Simulation summary

r2SCAN gives LaHgSbS (R3̄m) a unit-cell edge length a of 4.752 angstrom, a lattice constant c of 35.83 angstrom, a density of 7.015 g/cc, an average distance from each atom to its closest neighbor of 2.846 angstrom, a distance from sulfur to the closest atom in its first coordination shell of 2.844 angstrom and a largest S–ligand distance in the first coordination shell of 2.883 angstrom. r2SCAN gives BaLuP2O8 (P-3m1) a unit-cell edge length a of 5.357 angstrom, a lattice constant c of 7.565 angstrom, a density of 4.436 g/cc, an average distance from each atom to its closest neighbor of 1.698 angstrom, a distance from lutetium to the closest atom in its first coordination shell of 2.174 angstrom and a largest Lu–ligand distance in the first coordination shell of 2.174 angstrom. PBEsol gives MnFe₅PtCo (Amm2) a unit-cell edge length a of 2.834 angstrom, a b of 8.178 angstrom, a lattice constant c of 8.155 angstrom, a density of 10.34 g/cc, an average distance from each atom to its closest neighbor of 2.439 angstrom and a distance from manganese to the closest atom in its first coordination shell of 2.418 angstrom. r2SCAN gives Sr₄Ag₃Sn (Pmm2) (+3% biaxial strain in the (001) plane) a unit-cell edge length a of 4.658 angstrom, a b of 4.978 angstrom, a lattice constant c of 11.65 angstrom, a density of 4.872 g/cc, an average distance from each atom to its closest neighbor of 3.134 angstrom and a distance from tin to the closest atom in its first coordination shell of 2.958 angstrom. r2SCAN predicts that Ge₁₀SiC (Cm) (at 1 GPa) has a unit-cell edge length a of 14.33 angstrom, a b of 3.839 angstrom, a lattice constant c of 9.214 angstrom, a density of 5.226 g/cc, an average distance from each atom to its closest neighbor of 2.281 angstrom and a distance from carbon to the closest atom in its first coordination shell of 2.054 angstrom. r2SCAN predicts that AgNi₂AsO₆ (R3) (no spin) has a unit-cell edge length a of 4.991 angstrom, a lattice constant c of 14.00 angstrom, a density of 6.533 g/cc and an average distance from each atom to its closest neighbor of 1.907 angstrom. r2SCAN predicts that Ta₄W₃Ru (Pmmm) has a unit-cell edge length a of 3.211 angstrom, a b of 4.546 angstrom, a lattice constant c of 9.087 angstrom, a density of 17.23 g/cc and an average distance from each atom to its closest neighbor of 2.768 angstrom. r2SCAN predicts that SrMg2Zn6 (Immm) has a unit-cell edge length a of 4.159 angstrom, a b of 7.159 angstrom, a lattice constant c of 12.30 angstrom, a density of 4.791 g/cc and an average distance from each atom to its closest neighbor of 2.598 angstrom. PBEsol gives PbSnSeTe (P4mm) (-3% uniaxial strain along [001]) a unit-cell edge length a of 4.394 angstrom, a lattice constant c of 12.09 angstrom, a density of 7.576 g/cc, an average distance from each atom to its closest neighbor of 2.968 angstrom, a distance from selenium to the closest atom in its first coordination shell of 2.915 angstrom and a largest Se–ligand distance in the first coordination shell of 3.108 angstrom. PBEsol gives ordered CeCoSi₀.₅Ge₀.₅H (P4mm) a unit-cell edge length a of 3.926 angstrom, a lattice constant c of 7.248 angstrom, a density of 7.446 g/cc and an average distance from each atom to its closest neighbor of 2.318 angstrom. In experiments on In0.5Ga0.5Se (I4/mcm), a = 8.051, c = 6.317 Å (X-ray diffraction). r2SCAN predicts that TlSe-type In₀.₅Ga₀.₅Se (started as I4/mcm) has a unit-cell edge length a of 8.121 angstrom, a lattice constant c of 6.328 angstrom, a density of 5.451 g/cc, an average distance from each atom to its closest neighbor of 2.615 angstrom and a minimum distance from Ga to any other atom of 2.432 angstrom. r2SCAN gives V3Cr3Ge2 (R32) (-1.6% biaxial strain in the (0001) plane) a unit-cell edge length a of 6.441 angstrom, a lattice constant c of 8.134 angstrom, a density of 7.741 g/cc, an average distance from each atom to its closest neighbor of 2.365 angstrom, a distance from chromium to the closest atom in its first coordination shell of 2.301 angstrom and a largest Cr–ligand distance in the first coordination shell of 2.872 angstrom.